Calculated properties

| Formula | Symmetry | Case | Method | Remark | Result | observed |
|---|---|---|---|---|---|---|
| LiGaO2 | R-3m | - | r2SCAN-L | - | formation energy -1.92 eV per atom | - |
| LaNa2AgI6 | R3 | - | AM05 | doubtful | hole mass (harmonic mean over directions) 1.564 m_e | - |
| C5N4 | R3c | at a pressure of 2 GPa | HSE06+D3 | - | computed smallest direct gap 7.231 eV | - |
| NaRbAsH | P3m1 | - | DSH | - | computed band gap 2.01 eV | - |
| CdAlSbSe | R3m | - | r²SCAN | - | volume 29.0 Å³ per atom | - |
| PbHg2ZnTe4 | Pmm2 | - | r2SCAN+rVV10+SOC | - | formation energy -0.22 eV per atom | - |
| K3Ta2PO9 | P-3m1 | - | GGA-PBEsol | - | mean electron effective mass 0.56 electron masses | - |
| Na2BF5 | I41/amd | - | r²SCAN | - | mean electronic relative permittivity 1.685; long-wavelength refractive index (mean over directions) 1.298; birefringence (extraordinary less ordinary index) -0.009 | - |
| ScFe2WN | P4/mmm | - | PET-OMat-S (machine-learned potential) | - | shear modulus (Hill average) 68.91 GPa; Young's modulus (Hill average) 173.7 GPa; highest zone-centre vibration of the computed cell 727.8 cm⁻¹; Poisson's ratio (Hill average) 0.260; longitudinal speed of sound in a polycrystal 4.804 km/s; transverse speed of sound in a polycrystal 2.735 km/s | - |
| In5N4P | R3m | - | r²SCAN | - | lattice constant a 3.635 Å; lattice constant c 45.47 Å; density 6.330 g/cm³; mean distance to the nearest neighbour 2.197 Å; shortest distance from P to its first shell of neighbours 2.448 Å; longest distance from P to its first shell of neighbours 2.567 Å | - |
| magnesium metastannate | P21/m | +3% biaxial strain parallel to (001) | r2SCAN+D3(BJ) | without LO-TO splitting | highest zone-center phonon frequency 743 cm⁻¹ | - |
| Mg2Zn2SeTe3 | R3m | - | PET-MAD-S 1.6 (machine-learned potential) | without LO-TO splitting | highest zone-center phonon frequency 298 cm⁻¹ | - |
| Si4SeS5O2 | P1 | - | HSE | - | computed band gap 4.17 eV | - |
| WScN3 | P21/m | - | r²SCAN | - | bulk modulus 102 GPa | - |
| Ti7NbC4 | R3m | - | GFN1-xTB (tight binding) | - | bulk modulus 199 GPa | - |
| MgSnSSe | P-4m2 | - | evGW0@r2SCAN | - | computed band gap 1.14 eV | - |
| elemental selenium | C2/m | at a pressure of 2 GPa | PET-OMat-S+D3(BJ) (machine-learned potential) | - | lowest optical phonon at the zone centre (negative if imaginary) 31.23 cm⁻¹ | - |
| MgPb2Br5Cl | Cm | - | PET-OMat-S (machine-learned potential) | - | volume 33.7 Å³ per atom | - |
| zirconium trisulphide | P21/m | [010] axis strained uniaxially by -3% | GFN1-xTB (tight binding) | doubtful: it relaxed to a cell whose proportions differ from the given one's by over 8% | energy relative to the unstrained cell 4.901 meV/atom; uniaxial stress, positive in tension -2.772 GPa | - |
| ZnBaS2O8 | R-3 | - | GGA-PBEsol | - | elastic constant C33 68.68 GPa; elastic constant C44 34.11 GPa; Poisson's ratio (Hill average) 0.269; longitudinal speed of sound in a polycrystal 4.831 km/s; transverse speed of sound in a polycrystal 2.717 km/s; elastic Debye temperature 387.4 K | - |
| Ti2SnTe6 | C2/m | - | rVV10 | - | computed band gap 0.00 eV | - |
| SrMoO4 | P21/m | - | r²SCAN | - | volume 15.4 Å³ per atom | SrMoO4 (I41/a): volume 14.71 Å³/atom (diffraction) |
| GaAcF6 | R-3m | at a pressure of 12 GPa | PET-MAD-S 1.6+D3(BJ) (machine-learned potential) | - | volume 11.5 Å³ per atom | - |
| InPtSi | F-43m | - | SG4 | - | bulk modulus 132 GPa | - |